First-principles data

Crystal & Symmetry & System & Theory & Result & measured \\
\hline
BiMnO3 & C2/c & transition: Curie & HSE06 fit to orders, Monte Carlo & TC from Jij fitted to HSE06 energies of spin configurations 121 K & Curie temperature = 100 K (roughly, by magnetometry, on a single crystal) \\
Ca₂₁Bi₈Br₁₈ & Fm3̄m & - & DFT (r2SCAN) & E_f -1.78 eV atom⁻¹ & - \\
Ba₅Sb₃ & P6₃/mcm & (101̄2) facet & r²SCAN+rVV10 & γ_surf 0.57 J/m² & - \\
Ag2Ir2O5 & R-3m & - & DFT (r2SCAN) & largest atom-resolved magnetic moment 0.42 μB; saturation magnetic polarisation Js 0.18 T; Fermi-level spin polarization magnitude 54 %; energetic preference for ferromagnetism over the lowest-lying alternative ordering 5 meV per magnetic atom & - \\
Fe6ScGa2Ir3O18 & P-31m & - & DFT (r2SCAN) & shear elastic modulus 66 GPa; modulus of elasticity 179 GPa & - \\
ScCo₂BeB₂ & P6/mmm & - & DFT (r2SCAN) & net spin moment 0.00 μB per atom & - \\
BaCrS₂ & P4/nmm & (001) facet & DFT (r2SCAN) & γ_surf 0.39 J/m² & - \\
Ga₂MoO₆ & P2/c & - & DFT (r2SCAN) & density 5.46 g cm⁻³; formation energy with respect to competing phases 64 meV/atom; cohesive energy 5.17 eV atom⁻¹ & - \\